First-principles data

compound  space group  system  theory  result  observed
EuIn2 intermetallic  Cmmm  -  GGA-PBE  largest atom-resolved magnetic moment 6.85 Bohr magnetons; magnetization 1.00 T; spin polarization ratio at the Fermi energy (absolute value) 25 %; ferromagnetic stabilization energy relative to the lowest competing magnetic order 0.0 meV per magnetic atom  -
thorium iridium carbide ThIrC6  P6/mmm  -  r2SCAN+rVV10  magnetic moment per atom 0.00 μB/atom  -
L12 TiPt3  Pm-3m  -  GGA-PBE  K_0 236 GPa  -
Na2CrCl4  P21/c  -  r²SCAN  largest atom-resolved magnetic moment 3.43 Bohr magnetons; magnetization 0.00 T; ferromagnetic stabilization energy relative to the lowest competing magnetic order -4 meV per magnetic atom  -
B2SeS  R-3m  -  HSE  calculated E_g (direct) 3.63 eV  -
Gd2O2Te  P-3m1  -  r²SCAN  E_form -3.10 eV/atom  -
silver palladium bromide Ag2PdBr6  Pnnm  -  HSEsol  calculated E_g (direct) 1.21 eV; mass density 5.45 g/cm³; E_hull (compound itself excluded from the hull) -6 meV per atom  -
lutetium cobalt boride LuCo4B4  P42/nmc  non-spin-polarized  r²SCAN  mass density 8.97 g/cm³; E_coh 5.76 eV/atom; density of states at the Fermi energy 0.58 per eV per atom  -
sodium lutetium titanium oxide Na3Lu4Ti2O8  R-3m  -  r²SCAN  mass density 7.52 g/cm³; E_hull (compound itself excluded from the hull) 130 meV per atom; E_coh 5.90 eV/atom; density of states at the Fermi energy 0.12 per eV per atom  -
YS2 (yttrium disulfide)  P21/c  -  GGA-PBE  E_form -1.75 eV/atom  -
CeRh4In3 intermetallic  Cmmm  -  GGA-PBE  K_0 136 GPa  -
LiF (lithium fluoride)  P42/mnm  -  r²SCAN  average volume per atom 10.3 Å3/atom  LiF (Fm-3m): volume 8.17 Å³/atom (diffraction)
BaMgAsH  Pmn21  -  the Wannier-Mott model (on r2SCAN's masses and permittivity)  calculated binding energy of the exciton associated with the optical gap 0.08 eV  -
Cl2 Cr1 I1 Rb1  Pc  -  r2SCAN+U  magnetic moment per atom 0.80 μB/atom  -
zirconium tantalum nitride ZrTa3N3  P63mc  -  r²SCAN  mass density 13.20 g/cm³; E_hull (compound itself excluded from the hull) 125 meV per atom; E_coh 7.53 eV/atom; density of states at the Fermi energy 0.24 per eV per atom  -
P2 S6 Zr1  P42/m  -  r2SCAN+rVV10  mass density 2.69 g/cm³; E_hull (compound itself excluded from the hull) -14 meV per atom; E_coh 4.30 eV/atom  -